{"compound": "tetragonal Ga₂S₂Te", "space_group": "I4₁md, no. 109", "system": "neutral gallium interstitial, supercell of 30 atoms", "method": "LDA", "computed largest gap near EF [eV]": 0.740, "computed occupied-unoccupied gap [eV]": 0.000}
{"compound": "tetragonal zirconia", "system": "nitrogen incorporated on the oxygen sublattice, sublattice concentration 1/16", "method": "SCAN", "computed largest gap near EF [eV]": 2.594, "computed occupied-unoccupied gap [eV]": 0.873, "experimental value": "undoped ZrO2 (tetragonal, P42/nmc): band gap = 5.8 eV"}
{"compound": "orthorhombic ordered Cd₀.₅Zn₀.₅S", "space_group": "Cmc2₁, no. 36", "system": "antimony incorporated on the cadmium sublattice, -2% biaxial strain in the (101̄0) plane (indexed on the ordered cell), 25% Sb doping", "method": "LDA", "computed largest gap near EF [eV]": 0.346, "computed occupied-unoccupied gap [eV]": 0.000}
{"compound": "tetragonal rutile tin dioxide", "system": "neutral oxygen interstitial, supercell of 24 atoms", "method": "PBE0@PBE", "computed largest gap near EF [eV]": 3.125, "computed occupied-unoccupied gap [eV]": 3.125, "experimental value": "SnO2 (P42/mnm): band gap = 3.6 eV (n-type)"}
{"compound": "monoclinic ordered Ge₁.₅Si₁.₅N₄", "space_group": "Pm, no. 6", "method": "HSE06@PBE", "computed largest gap near EF [eV]": 4.917, "computed occupied-unoccupied gap [eV]": 4.917}
{"compound": "Ga5AlN6", "space_group": "P3m1", "system": "O substituting for N (site 3 of 6), 16.7% O", "method": "AM05", "computed largest gap near EF [eV]": 0.888, "computed occupied-unoccupied gap [eV]": 0.000}
{"compound": "trigonal Zn₂CdS₂Se", "space_group": "P3m1, no. 156", "method": "PBE0@PBE", "computed largest gap near EF [eV]": 2.432, "computed occupied-unoccupied gap [eV]": 2.432}
{"compound": "monoclinic Al₃Ga₂InN₆", "space_group": "Cm, no. 8", "method": "PBE0@PBE", "computed largest gap near EF [eV]": 3.858, "computed occupied-unoccupied gap [eV]": 3.858}
{"compound": "trigonal ordered GaSe₀.₂₅S₀.₇₅", "space_group": "P3m1, no. 156", "system": "cadmium incorporated on the gallium sublattice (site 3 of 4), sublattice concentration 1/16", "method": "HSE06", "computed largest gap near EF [eV]": 1.573, "computed occupied-unoccupied gap [eV]": 0.000}
{"compound": "monoclinic Al₄Ga₃P₂As₅", "space_group": "Cm, no. 8", "system": "tin incorporated on the aluminum sublattice (site 1 of 4), x_Sn = 12.5%", "method": "PBEsol", "computed largest gap near EF [eV]": 1.094, "computed occupied-unoccupied gap [eV]": 0.000}
{"compound": "triclinic ordered Hf₀.₂₅Zr₀.₇₅O₂", "space_group": "P1, no. 1", "system": "neutral hafnium antisite on the zirconium site (site 3 of 3), supercell of 36 atoms", "method": "vdW-DF-C09", "computed largest gap near EF [eV]": 3.552, "computed occupied-unoccupied gap [eV]": 3.552}
{"compound": "tetragonal γ-lithium aluminate", "system": "gallium incorporated on the aluminum sublattice, sublattice concentration 1/8", "method": "PBEsol", "computed largest gap near EF [eV]": 4.404, "computed occupied-unoccupied gap [eV]": 4.404}
{"compound": "orthorhombic ordered Si₀.₂₅Ge₀.₇₅O₂", "space_group": "Immm, no. 71", "method": "mBJ", "computed largest gap near EF [eV]": 4.138, "computed occupied-unoccupied gap [eV]": 4.138}
{"compound": "monoclinic ZrHfS₂Se₂", "space_group": "Pm, no. 6", "method": "optB88-vdW", "computed largest gap near EF [eV]": 0.612, "computed occupied-unoccupied gap [eV]": 0.612}
{"compound": "monoclinic Ge₄SSe₂Te", "space_group": "Pm, no. 6", "system": "neutral missing selenium atom (site 2 of 2), supercell of 32 atoms", "method": "HSE06@PBE", "computed largest gap near EF [eV]": 0.655, "computed occupied-unoccupied gap [eV]": 0.655}
{"compound": "tetragonal ordered HgS₀.₅Se₀.₅", "space_group": "P4̄m2, no. 115", "system": "neutral missing selenium atom, supercell of 32 atoms", "method": "HSEsol", "computed largest gap near EF [eV]": 1.084, "computed occupied-unoccupied gap [eV]": 1.084}
{"compound": "orthorhombic Sn₃HfO₈", "space_group": "Cmmm, no. 65", "system": "neutral hydrogen at an interstitial site, supercell of 24 atoms", "method": "LAK", "computed largest gap near EF [eV]": 2.695, "computed occupied-unoccupied gap [eV]": 0.000}
{"compound": "tetragonal ordered Zr₀.₅Ti₀.₅O₂", "space_group": "I4̄m2, no. 119", "system": "neutral missing zirconium atom, biaxial ε∥ = -1% on (001), 30 atoms/cell", "method": "revTPSS", "computed largest gap near EF [eV]": 2.235, "computed occupied-unoccupied gap [eV]": 0.000, "experimental value": "undoped Zr0.5Ti0.5O2 (alloy, Pbcn): band gap = 3.65 eV (diffuse reflectance at room temperature)"}
{"compound": "trigonal Mo₂S₂SeTe", "space_group": "P3m1, no. 156", "method": "PW91", "computed largest gap near EF [eV]": 0.308, "computed occupied-unoccupied gap [eV]": 0.308}
{"compound": "2H-MoSe2", "space_group": "P63/mmc", "system": "Cr substituting for Mo, 1 in 8", "method": "r2SCAN+rVV10", "remark": "doubtful", "computed largest gap near EF [eV]": 0.774, "computed occupied-unoccupied gap [eV]": 0.774, "experimental value": "undoped MoSe2 (P63/mmc): band gap = 1.2 eV (single crystal, optical absorption)"}
{"compound": "monoclinic SnGeBr₂I₂", "space_group": "P2/m, no. 10", "method": "rVV10", "computed largest gap near EF [eV]": 1.536, "computed occupied-unoccupied gap [eV]": 1.536}
{"compound": "CdHgSSe", "space_group": "R3m", "system": "neutral Cd vacancy, 28-atom cell", "method": "r²SCAN", "remark": "doubtful: the moment doesn't fit the electron count, so bands are partly filled on this k-mesh", "computed largest gap near EF [eV]": 0.313, "computed occupied-unoccupied gap [eV]": 0.000}
{"compound": "kalsilite (AlKSiO₄)", "space_group": "P6₃, no. 173", "system": "indium incorporated on the silicon sublattice, sublattice concentration 1/6", "method": "PBEsol", "computed largest gap near EF [eV]": 3.973, "computed occupied-unoccupied gap [eV]": 0.000}
{"compound": "GaAl3O6", "space_group": "R3", "system": "neutral Li interstitial, 40-atom cell", "method": "PBEsol", "computed largest gap near EF [eV]": 4.371, "computed occupied-unoccupied gap [eV]": 0.000, "experimental value": "GaAl3O6 (alloy, R-3c): band gap = 7.88 eV (film, XPS energy-loss onset)"}